DFT results

r2SCANh run on titanium fluoride (Ti₇F₂₇) (C2) finished: theoretical direct band gap = 1.87 eV, ρ = 2.08 g/cm³
an optimally tuned hybrid (PBE-based) run on sodium gallium fluoride (NaGaF₄) (I4₁/a) finished: optimally tuned short-range exact-exchange fraction = 43.6 %, quadratic spread of the Wannier function used to tune the functional = 0.67 Å²
PBE run on hafnium tantalum ruthenium antimonide (HfTaRu₂Sb₂) (I4̄2d) finished: ρ = 10.93 g/cm³, energy above the lowest-energy combination of other phases = 26 meV/atom, cohesive energy per atom = 6.00 eV per atom, density of states at the Fermi energy = 1.10 per eV per atom
PBE force theorem, mean field run on YCo5 (Cmmm), transition: Curie finished: Curie point from molecular-field theory with force-theorem exchange constants = 1294 K
r2SCAN+rVV10 run on sodium copper iron selenide (NaCuFe₂Se₄) (Cm) finished: magnetic moment = 0.0 Bohr magnetons per atom
r2SCAN+rVV10 run on La1 O1 Sb1 Ti1 (P4/nmm), spin-restricted finished: ΔH_f = -2.0 eV per atom
PBE run on rubidium chromium fluoride (Rb₂CrF₆) (P3̄m1) finished: cell volume per atom = 17 Å³ per atom; vs measured: Rb2CrF6 (Fm-3m): volume = 17.20 Å³/atom (diffraction)
HSE06 run on KCr2F6 (P21/c) finished: theoretical direct band gap = 2.98 eV, ρ = 3.27 g/cm³
PBEsol+DMFT at 600 K, paramagnetic run on cobalt rhenium oxide (Co₂ReO₆) (P4₂nm), double counting: following, kelvin: 600 finished: band gap of the paramagnetic state from DMFT = 0.6 eV, largest persistent on-site moment along one axis in the paramagnetic DMFT solution = 2.7 Bohr magnetons, max. local √⟨m_z²⟩ (DMFT) = 2.81 Bohr magnetons
r2SCAN run on palladium gold boride (Pd₆Au₂B) (P3̄m1) finished: ΔH_f = -0.2 eV per atom
r2SCAN run on perovskite KNiF₃ finished: theoretical direct band gap = 3.26 eV; vs measured: band gap = 6.2 eV (cubic perovskite, approximate value)
r2SCAN run on uranium palladium antimonide (UPdSb₂) (P4/nmm) finished: ρ = 10.29 g/cm³, energy above the lowest-energy combination of other phases = 0 meV/atom, cohesive energy per atom = 4.31 eV per atom, density of states at the Fermi energy = 0.57 per eV per atom
r2SCAN+U+rVV10 run on manganese tungsten iodide (MnWI₅) (C2/m) finished: cell volume per atom = 38 Å³ per atom
r2SCAN+rVV10 run on Eu1 F1 I1 (R3̄m) finished: theoretical band gap = 0.7 eV
r2SCAN run on lithium magnesium nickel oxide (LiMg₄Ni₃O₈) (P4/mmm) finished: ΔH_f = -2.2 eV per atom
r2SCAN+rVV10 run on O2 Se1 (Cccm) finished: bulk elastic modulus = 20 GPa